DFT results

GGA-PBEsol gives CdZnSSe in P3m1 (+3.6% uniaxial strain along [0001], other dimensions held) a lowest optical phonon frequency at Γ (imaginary shown as negative) of 50.59 cm-1.
PET-OMat-S (machine-learned potential) predicts that hexagonal MoSi2 has a lowest optical phonon frequency at Γ (imaginary shown as negative) of 178.9 cm-1.
GGA-PBE gives GaB3P4 in P-43m a lowest optical phonon frequency at Γ (imaginary shown as negative) of 181.1 cm-1.
GFN1-xTB (tight binding) gives SiGe in Pmm2 (+3% biaxial strain in the (001) plane) a lowest optical phonon frequency at Γ (imaginary shown as negative) of 64.86 cm-1.
GGA-PBEsol predicts that Sr2CaGa3Ge3H3 in R3 has a lowest optical phonon frequency at Γ (imaginary shown as negative) of 89.21 cm-1.
GGA-PBE predicts that NaCl-type TlBr (+2.4% uniaxial strain along [001], other dimensions held) has a lowest optical phonon frequency at Γ (imaginary shown as negative) of 30.20 cm-1 and an average high-frequency dielectric constant of 4.479. Measurements on unstrained TlBr (Pm-3m) find an electronic permittivity of 5.64 (low temperature).
GGA-PBEsol predicts that CrPb2O5 in C2/m (-0.8% uniaxial strain along [100]) has a lowest optical phonon frequency at Γ (imaginary shown as negative) of 29.42 cm-1, an average high-frequency dielectric constant of 5.493 and a long-wavelength index of refraction (isotropic average) of 2.344. Experimentally, unstrained CrPb2O5 (phoenicochroite, C2/m) has a refractive index of 2.65 (at 589 nm, greatest principal value).
WC predicts that Sr2TiPbO6 in Fm-3m has a lowest optical phonon frequency at Γ (imaginary shown as negative) of -181.4 cm-1.
SevenNet-l3i5 (machine-learned potential) gives Al2AsSb in P-4m2 (+3% biaxial strain in the (001) plane, other dimensions held) a lowest optical phonon frequency at Γ (imaginary shown as negative) of 86.35 cm-1.
EAM (force field) predicts that PtNi3Cu2Al4 in P3m1 has a lowest optical phonon frequency at Γ (imaginary shown as negative) of 35.95 cm-1.
GGA-PBE gives LaIrGe3 in I4mm a lowest optical phonon frequency at Γ (imaginary shown as negative) of 87.81 cm-1.
PET-MAD-S 1.6 (machine-learned potential) gives Zn4PTe2Br in Pmm2 a lowest optical phonon frequency at Γ (imaginary shown as negative) of 26.60 cm-1.
GGA-PBEsol predicts that Y2GeSiO7 in Cm has a lowest optical phonon frequency at Γ (imaginary shown as negative) of 98.99 cm-1 and an average high-frequency dielectric constant of 3.389.
MACE-MPA-0 (machine-learned potential) gives Ta2CS in Amm2 a lowest optical phonon frequency at Γ (imaginary shown as negative) of -81.83 cm-1.
SevenNet-l3i5 (machine-learned potential) predicts that PbCdSSe in R3m has a lowest optical phonon frequency at Γ (imaginary shown as negative) of 48.14 cm-1.
GGA-PBEsol gives Sr2HfTiO6 in Pmm2 a lowest optical phonon frequency at Γ (imaginary shown as negative) of -140.1 cm-1.
PET-MAD-S 1.6 (machine-learned potential) gives Li2SnPbI6 in P4/mmm a lowest optical phonon frequency at Γ (imaginary shown as negative) of -163.5 cm-1.
GGA-PBEsol predicts that SnZnPF in P4/mmm has a lowest optical phonon frequency at Γ (imaginary shown as negative) of -67.26 cm-1.
GGA-PBE predicts that MgCdSe2 in P3m1 has a lowest optical phonon frequency at Γ (imaginary shown as negative) of 43.57 cm-1.
GGA-PBE gives B1 AgCl (-3% biaxial strain in the (111) plane) a lowest optical phonon frequency at Γ (imaginary shown as negative) of 91.44 cm-1, an average high-frequency dielectric constant of 5.024, a long-wavelength index of refraction (isotropic average) of 2.241 and a birefringence Δn (ne − no) of 0.056. In experiments on unstrained AgCl (Fm-3m), the electronic permittivity is 3.97. In experiments on unstrained AgCl (chlorargyrite, Fm-3m), the refractive index is 2.071 (at 589 nm).
r²SCAN gives Cu2CdTiSe4 in I-42m a lowest optical phonon frequency at Γ (imaginary shown as negative) of 49.66 cm-1.
SevenNet-l3i5 (machine-learned potential) gives Al2S3 in R-3c a lowest optical phonon frequency at Γ (imaginary shown as negative) of 161.8 cm-1.
GGA-PBEsol gives MgO (+1.5% biaxial strain in the (111) plane) a lowest optical phonon frequency at Γ (imaginary shown as negative) of 368.8 cm-1, an average high-frequency dielectric constant of 3.198, a long-wavelength index of refraction (isotropic average) of 1.788 and a birefringence Δn (ne − no) of -0.008. When unstrained MgO (Fm-3m) is measured, the refractive index is 1.735 (at 589 nm). When unstrained MgO (NaCl type, Fm-3m) is measured, the electronic permittivity is 2.95 (infrared reflectivity oscillator fit).
GGA-PBEsol predicts that wurtzite GaP (+2% biaxial strain in the (10-10) plane, other dimensions held) has a lowest optical phonon frequency at Γ (imaginary shown as negative) of 78.00 cm-1.